Calculated properties

With r²SCAN, we obtain for CaY$_2$SnO$_6$ (space group No. 146) (+3% isotropic strain within the (10$\bar{1}$0) plane) (remark: without LO-TO splitting) a top zone-centre optical mode of 578 cm-1.
Calculations on CsNaCd$_2$Sb$_2$ (space group No. 164) with SevenNet-l3i5 (machine-learned potential) (remark: without LO-TO splitting) yield a top zone-centre optical mode of 128 cm-1.
With CHGNet 0.3.0 (machine-learned potential), we obtain for FeCo2Sb (space group I4/mmm) (-1.5% biaxial strain in the (001) plane) (remark: without LO-TO splitting) a top zone-centre optical mode of 161 cm-1.
With PET-MAD-S 1.6 (machine-learned potential), we obtain for In3Ga2AsSb4 (space group R3m) (remark: without LO-TO splitting) a top zone-centre optical mode of 243 cm-1.
With HSE, we obtain for ZrRhPtAu (space group No. 47) (remark: without LO-TO splitting) a top zone-centre optical mode of 191 cm-1.
Calculations on TiMoS$_3$Se (space group No. 156) (+2.25% strain along the [11$\bar{2}$0] axis, no transverse cell relaxation) with r2SCAN+D3(BJ) (remark: without LO-TO splitting) yield a top zone-centre optical mode of 421 cm-1.
Calculations on SiC (space group Pnnm) (at 6 GPa) with r²SCAN (remark: without LO-TO splitting) yield a top zone-centre optical mode of 947 cm-1. Experimentally, SiC (3C (zinc blende), F-43m) at ambient pressure has a highest zone-centre phonon of 797.5 cm⁻¹ (292 K, FTIR reflectance).
With GGA-PBEsol, we obtain for Ba$_3$Lu$_2$S$_6$ (space group No. 139) (remark: without LO-TO splitting) a top zone-centre optical mode of 360 cm-1.
With HSE12, we obtain for CaPd$_2$Zn$_2$ (space group No. 139) (remark: without LO-TO splitting) a top zone-centre optical mode of 182 cm-1.
Calculations on InBiSe (space group No. 11) with LDA (remark: without LO-TO splitting) yield a top zone-centre optical mode of 208 cm-1.
With HSE, we obtain for NaVTe3 (space group C2221) (remark: doubtful: it relaxed to a cell whose proportions differ from the given one's by over 8%; without LO-TO splitting) a top zone-centre optical mode of 311 cm-1.
Calculations on CdAlSiN$_3$ (space group No. 4) (+1.5% isotropic strain within the (100) plane) with r²SCAN (remark: without LO-TO splitting) yield a top zone-centre optical mode of 890 cm-1.
With HSE, we obtain for MgBi$_4$O$_8$ (space group No. 2) (-1% isotropic strain within the (001) plane) (remark: without LO-TO splitting) a top zone-centre optical mode of 596 cm-1.
With GGA-PBEsol, we obtain for Ba$_4$ZnCdAs$_4$ (space group No. 8) (remark: without LO-TO splitting) a top zone-centre optical mode of 174 cm-1.
Calculations on Zr$_2$TiS$_3$Se$_3$ (space group No. 146) with r2SCAN+rVV10 (remark: without LO-TO splitting) yield a top zone-centre optical mode of 326 cm-1.
Calculations on hR24-WB$_3$ with PET-MAD-S 1.6 (machine-learned potential) (remark: without LO-TO splitting) yield a top zone-centre optical mode of 977 cm-1.
With EAM (force field), we obtain for L12 PtPd$_3$ (space group No. 221) (-2% isotropic strain within the (001) plane) (remark: without LO-TO splitting) a top zone-centre optical mode of 218 cm-1.
With GGA-PBEsol, we obtain for SrAu$_2$GaSn (space group No. 44) (remark: without LO-TO splitting) a top zone-centre optical mode of 215 cm-1.
With EAM (force field), we obtain for Ag2Pt5Cu (space group I4/mmm) (remark: without LO-TO splitting) a top zone-centre optical mode of 211 cm-1.
With GGA-PBEsol, we obtain for La2GaAl2Ge (space group P-6m2) (+1% biaxial strain in the (0001) plane, other dimensions held) (remark: without LO-TO splitting) a top zone-centre optical mode of 332 cm-1.
Calculations on KIF$_6$ (space group No. 148) with GGA-PBEsol (remark: without LO-TO splitting) yield a top zone-centre optical mode of 559 cm-1.
With r²SCAN, we obtain for RhNi$_3$ (space group No. 139) (at the lattice parameters of CoNi$_3$) (remark: without LO-TO splitting) a top zone-centre optical mode of 324 cm-1.
With r²SCAN, we obtain for HfZrGe$_2$O$_8$ (space group No. 8) (at the lattice parameters of HfTiGe$_2$O$_8$) (remark: without LO-TO splitting) a top zone-centre optical mode of 853 cm-1.
Calculations on ZnPbP2 (space group I-42d) (+2% biaxial strain in the (001) plane) with LDA (remark: without LO-TO splitting) yield a top zone-centre optical mode of 339 cm-1.
With PET-OMat-S (machine-learned potential), we obtain for LaIn$_2$HgSi (space group No. 107) (remark: without LO-TO splitting) a top zone-centre optical mode of 260 cm-1.
With PET-OMAD-S (machine-learned potential), we obtain for SrPt$_2$ZnIn (space group No. 119) (remark: without LO-TO splitting) a top zone-centre optical mode of 172 cm-1.
With GGA-PBEsol, we obtain for Sn$_2$Ge$_2$SSe$_3$ (space group No. 160) (remark: doubtful: it relaxed to a cell whose proportions differ from the given one's by over 8%; without LO-TO splitting) a top zone-centre optical mode of 217 cm-1.
Calculations on KVOBr3Cl (space group P1) with rVV10 (remark: without LO-TO splitting) yield a top zone-centre optical mode of 905 cm-1.
With PET-OMat-S+D3(BJ) (machine-learned potential), we obtain for GaSb$_3$SeTe$_5$ (space group No. 6) (remark: without LO-TO splitting) a top zone-centre optical mode of 176 cm-1.
Calculations on MgYIr$_2$Ga$_2$ (space group No. 164) with r²SCAN (remark: without LO-TO splitting) yield a top zone-centre optical mode of 305 cm-1.
Calculations on MnCo$_2$Sn$_3$ (space group No. 65) (+2% isotropic strain within the (100) plane) with r²SCAN (remark: doubtful: the cells may be in different spin or electronic states, so their differences needn't come from the stated change; without LO-TO splitting) yield a top zone-centre optical mode of 244 cm-1.
Calculations on RbSc$_2$Cl$_7$ (space group No. 65) (+1.5% isotropic strain within the (001) plane) with r2SCAN+D3(BJ) (remark: without LO-TO splitting) yield a top zone-centre optical mode of 289 cm-1.